With PET-OMAD-S (machine-learned potential), we obtain for Ag2CaPbBr6 (silver calcium lead bromide) (R3) a cell volume per atom of 29.6 Å3/atom.
Calculations on ordered Sn0.5Ge0.5O2 (I-4m2) (-1.6% (001) biaxial strain) with rigid-ion Morse (force field) yield a cell volume per atom of 11.5 Å3/atom.
Calculations on Ca2NiPtGa intermetallic (Imm2) (at p = 3 GPa) with r2SCAN+rVV10 yield a cell volume per atom of 19.2 Å3/atom.
Calculations on cadmium(II) selenide (P3_121) with rMS-RPBEl yield a cell volume per atom of 26.3 Å3/atom. When CdSe (P63mc) is measured, the volume is 28.05 Å³/atom (diffraction).
With N12, we obtain for Sc6RhP2 (scandium rhodium phosphide) (P-62m) a cell volume per atom of 18.1 Å3/atom.
Calculations on NbTiN (P4/nmm) with r²SCAN yield a cell volume per atom of 13.0 Å3/atom.
Calculations on ZrSc2Fe3Pt6 intermetallic (C2/m) with GGA-PBEsol yield a cell volume per atom of 14.9 Å3/atom.
Calculations on SrLaAgSe3 (strontium lanthanum silver selenide) (Cmcm) with r2SCAN+D3(BJ) yield a cell volume per atom of 27.1 Å3/atom.
With HSE, we obtain for ordered Mo0.75W0.25Se3 (P-1) a cell volume per atom of 22.6 Å3/atom.
With GGA-PBEsol, we obtain for cubic antiperovskite Sr3GeO (Pm-3m) a cell volume per atom of 25.1 Å3/atom. In the lab, Sr3GeO (Pnma) shows a volume of 25.73 Å³/atom (diffraction).
With HSE, we obtain for NiCo2Sn2 (P-6m2) (remark: not the ground state; doubtful) a cell volume per atom of 16.5 Å3/atom.
With r²SCAN, we obtain for CaZnO2 (calcium zinc oxide) (R-3m) a cell volume per atom of 16.1 Å3/atom.
Calculations on BeS4TeZn4 (R3m) with HSEsol yield a cell volume per atom of 19.9 Å3/atom.
Calculations on As2O6Ra (P-31m) with r2SCAN+D3(BJ) yield a cell volume per atom of 13.9 Å3/atom.
Calculations on wurtzite beryllia (P6_3mc) with r²SCAN yield a cell volume per atom of 6.9 Å3/atom. When it is measured, the volume is 6.90 Å³/atom (diffraction).
With PET-OMat-S (machine-learned potential), we obtain for ordered MgS0.2Se0.8 (I4/mmm) (-1.5% (001) biaxial strain) a cell volume per atom of 19.9 Å3/atom.